{"compound": "Fe3As2", "space_group": "P-3m1", "method": "PBEsol", "theoretical density [g/cm^3]": 8.295, "mean NN distance [Å]": 2.296, "lattice constant a [Å]": 3.800, "unit-cell parameter c [Å]": 5.081, "d_avg (Fe site to first-shell neighbours) [Å]": 2.353}
{"compound": "NiCoYLaSe6", "space_group": "R3", "method": "PET-OMat-S (machine-learned potential)", "bulk modulus B0 [GPa]": 80}
{"compound": "Sc3As2S", "space_group": "Immm", "method": "optB88-vdW", "electronic density of states near the Fermi level (within about 0.2 eV) [states/eV per atom]": 0.320}
{"compound": "Zn4CaSe4Te", "space_group": "Imm2", "system": "+3% [100]/[010] shear strain", "method": "TM", "theoretical band gap [eV]": 1.19}
{"compound": "Cd5SeTe4", "space_group": "R3m", "method": "rev-vdW-DF2", "theoretical smallest direct gap [eV]": 0.249, "lab value": "Cd5SeTe4 (alloy, F-43m): band gap 1.43 eV (photoluminescence)"}
{"compound": "Al2W", "space_group": "Cmcm", "system": "at a pressure of 3 GPa", "method": "r2SCAN", "cell volume per atom [Å^3/atom]": 14.7}
{"compound": "BiFeTiNaO6", "space_group": "R3", "method": "AM05", "electronic density of states near the Fermi level (within about 0.4 eV) [states/eV per atom]": 0.386, "spin polarization around the Fermi energy [%]": -75.15, "largest atomic spin magnetic moment [μB]": 1.663}
{"compound": "SrBaSb2O4Cl2", "space_group": "Amm2", "method": "GW (G0W0@r2SCAN)", "theoretical smallest direct gap [eV]": 4.711}